Calculated properties

Nd3Si2S8I in C2/c, No. 15 by r2SCAN -> volume per atom 24.1 Å³/atom [measured: volume 23.49 Å³/atom (diffraction)]